Calculations on Ga_Si in PdRuYSi2 (I-4m2) (1 in 10) with r²SCAN yield a lattice parameter a of 4.072 Å, a unit-cell parameter c of 10.06 Å, an average nearest-neighbor distance at the 5-coordinate dopant site of 2.485 Å and a ΔV_atom/V_atom of 0.896 %.

Calculations on Cu2MnV6Ti6 (Fmmm) with PET-OMat-S (machine-learned potential) yield a polycrystalline shear wave velocity of 2.314 km s⁻¹ and a Debye characteristic temperature from elastic data of 320.6 K.

With HSE06, we obtain for a neutral Sn-on-Ti antisite in TiNbZnSn (Pmmm) (32-atom cell, from the pure elements) (remark: doubtful: it includes the strain energy of another functional's geometry) a formation energy of 1.8 eV.

Calculations on alpha-tin (Fd-3m) with r²SCAN yield a cell volume per atom of 35 Å^3/atom. When it is measured, the volume is 34.19 Å³/atom (diffraction).

Calculations on the (110) surface of PbZrO3 (P21/c) (8.7 Å film) with LDA (remark: doubtful: it includes the strain energy of another functional's geometry) yield an E_surf of 1.0 J/m².

Calculations on Pb2Si5Ge3O18 (Pm) with PBEsol yield a ΔHf of -2.2 eV per atom.

Calculations on Ga2InP3(100) surface (C2) (5.9 Å film) with HISS+SOC yield an E_vac − E_CBM of 4.5 eV.

Calculations on a neutral Cd vacancy (site 1 of 2) in CdO (Pmmn) (24-atom cell, Cd-rich) with HSE06 (remark: doubtful: it includes the strain energy of another functional's geometry) yield a formation energy of 5.6 eV.

Calculations on AgTeF6 (Fm-3m) with PBEsol yield a lowest optical-branch frequency at the BZ center (negative for an imaginary mode) of 35.61 cm-1.

Calculations on Hf_Sc (site 1 of 2) in Sc4CaSe5 (C2/m) (1 in 12) with HSE06 yield an energy of substitution of 1.7 eV.

With PBEsol, we obtain for the (11-20) surface of Ru2Co3Ni (P3m1) (6.5 Å film) a vacuum work function of 4.6 eV.

Calculations on a sheet of Bi2PoSe2 (R3m) (1 layer) with vdW-DF-C09 (remark: doubtful) yield an E_vac − E_CBM of 5.2 eV.